Formula	Symmetry	Case	Method	Remark	Result	experiment
PdC	P-3	-	r2SCAN+rVV10	-	density 8.23 g cm⁻³; formation energy with respect to competing phases 74 meV atom⁻¹; cohesive energy (E_coh) 6.00 eV per atom; total DOS at the Fermi energy 0.68 per eV per atom	-
antimony arsenide (SbAs)	Pnma	-	r²SCAN	-	average volume per atom 28.6 Å³ per atom	SbAs (R-3m): volume = 25.35 Å³/atom (diffraction)
In1 Mg1 O2	Pmmn	-	r²SCAN	-	computed minimum direct band gap 1.41 eV	-
Au2 Mo1 Pd2 Te5	P-1	-	r2SCAN+rVV10	-	ΔHf -0.22 eV per atom	-
Na1 P1 Sr1	Pnma	(111) facet	r²SCAN	-	surface energy 0.67 J m⁻²	-
Ca1 Cr1 O6 Sr1 Ti1	Pc	gap: own, wavelength: 589, thickness: 500	r2SCAN+U with independent particles and r2SCAN+U's gap, where absorption reaches 1 per μm	by direct transitions alone, 0.24 eV above the indirect gap	photon energy at which the absorption coefficient reaches 1 μm⁻¹ 1.04 eV	-
lithium metaborate (LiBO2)	Pna2_1	(010) facet	r²SCAN	-	E_vac − E_VBM 6.84 eV	-
O6 Ru2 W1	P-42_1m	-	r²SCAN	the magnetic order is undecided	maximum magnetic moment on an individual atom 0.77 Bohr magnetons; magnetization 0.12 T; unsigned degree of spin polarisation at EF 42 %; FM stabilisation energy against the most favourable competing order -14 meV per magnetic atom	-
Bi2 Cd2 Na4 O1	I4/mmm	-	r2SCAN+rVV10	-	compression modulus 32 GPa	-
ε1-tricopper germanide	-	-	r²SCAN	-	ΔHf 0.01 eV per atom	-
ZnCoO2	Pna21	-	r2SCANh	-	computed Eg 1.49 eV	-
Ba1 Cu3 O5 Sb1	P2/m	-	r²SCAN	-	magnetic moment 0.00 μ_B/atom	-